First-principles data

Bi₂Co₂ScTa (Pmn2₁); SevenNet-0 (machine-learned potential); volume: 19.6 Å³ per atom
dilithium carbonate (Li₂CO₃) (P6₃/mmc); HSE06; volume: 9.6 Å³ per atom [measured: Li2CO3 (C2/c): volume 9.74 Å³/atom (diffraction)]
C₂Sc₃Y₃ (C2); HSEsol; volume: 22.0 Å³ per atom
Cd₃Hg₂Se₅ (Imm2); Stillinger-Weber (force field); volume: 27.9 Å³ per atom
magnesium carbodiimide (MgCN₂) (R3̄m); PET-OMat-S (machine-learned potential); volume: 11.2 Å³ per atom
Co₄Pd₃Pt (Cm); EAM (force field); volume: 12.9 Å³ per atom
Al₅Ga (P6̄m2); PET-OMAD-S (machine-learned potential); volume: 16.4 Å³ per atom
As₄Br₄S₃Se (Cm); r2SCAN+D3(BJ); volume: 26.3 Å³ per atom